Computed values

Formula, Symmetry, System, Method, Remark, Result, measured
InAlS3, Cm, "2D sheet, 2L", r²SCAN+D4, doubtful, ionization energy 6.84 eV, -
BaBiO2Cl, Cmcm, "(100) surface, 11.6 Å film", LDA, -, surface energy 1.02 J/m², -
Co2AlFe, P4/mmm, -, GGA-PBEsol, -, density of states within about 0.4 eV of the Fermi level 0.541 states/eV per atom; spin polarisation near the Fermi level -6.09 %; largest spin moment on one atom 2.712 μB, "CoFe0.5Al0.5 (Pm-3m): ordered moment 2.68 μB (film, 10 nm, for Fe, 300 K, XMCD sum rules)"
gallium arsenide (GaAs), -, "(110) face, film 14.2 angstroms in thickness", r²SCAN, -, calculated band gap 1.12 eV, "bulk GaAs (zincblende, F-43m): band gap 1.4 eV"
ordered AlAs0.375P0.125Sb0.5, R3m, -, MACE-MPA-0 (machine-learned potential), -, bulk modulus 63 GPa, -
K3TaSb2O9, Cmmm, -, GGA-PBE, doubtful, hole mass (harmonic mean over directions) 1.256 m_e, -
(010) ordered AlAs0.5Sb0.5 surface, Cm, film 7.9 angstroms in thickness, PET-OMat-S (machine-learned potential), -, surface energy 0.39 J/m², -
(0001) A-type lutetium oxide surface, -, film 11.5 angstroms in thickness, r²SCAN, -, electron affinity 2.44 eV, Lu2O3 (Ia-3): electron affinity 2 eV
(010) TiNiGe surface, Pnma, film 5.6 angstroms in thickness, MACE-MPA-0 (machine-learned potential), -, surface energy 2.03 J/m², -
indium(III) telluride (In2Te3), Cm, -, GGA-PBEsol, doubtful: the gap is so narrow that the bands may be crossed or inverted, calculated band gap 0.10 eV, "In2Te3 (α, F-43m): band gap 1.1 eV (298 K)"
(010) PtNiGeSi surface, Pmc2_1, film 11.8 angstroms in thickness, MACE-MPA-0 (machine-learned potential), -, surface energy 1.52 J/m², -
2H-BaCoO3, P63/mmc, -, GGA-PBEsol, -, density of states within about 0.4 eV of the Fermi level 0.446 states/eV per atom; spin polarisation near the Fermi level -72.46 %; largest spin moment on one atom 0.776 μB, "ordered moment 0.53 μB (hexagonal, chains of face-sharing CoO6 octahedra, for Co, neutron powder diffraction)"
Mo3S4Se2, Cm, "2D sheet, 2L", PBE+D3(BJ), doubtful, ionization energy 5.27 eV, -
TiTaSi4, Pmma, -, LDA, -, lattice constant a 3.551 Å; lattice constant b 3.498 Å; lattice constant c 13.62 Å; density 6.698 g/cm³; mean distance to the nearest neighbour 2.486 Å; shortest distance between two atoms 2.381 Å, -
ordered Mg1.5Zn0.5In, P-62m, "neutral missing indium atom (VIn), 36-atom supercell", r²SCAN+SOC, -, density of states within about 0.4 eV of the Fermi level 0.380 states/eV per atom, -
NaCl-type lutetium bismuthide, -, -, MACE-MPA-0 (machine-learned potential), -, formation energy -0.74 eV per atom, -